Simulation summary

1. tetragonal CLi2N2 [I4/mmm, No. 139], [100], [001] shear strain component = +1.8%: HSE06@PBE computed band gap 4.8 eV
2. B2 LuZn: DFT-LDA computed band gap 0.0 eV
3. rhombohedral KLaS2 [R-3m, No. 166], (0001) biaxial strain, ε = +4.5%: HSE06@PBE computed band gap 3.7 eV; vs expt.: KLaS2 (R-3m): band gap 3.82 eV (doped, band edge in photoluminescence excitation)
4. trigonal Mo2Ta [P-3m1, No. 164]: DFT (PBEsol) computed band gap 0.0 eV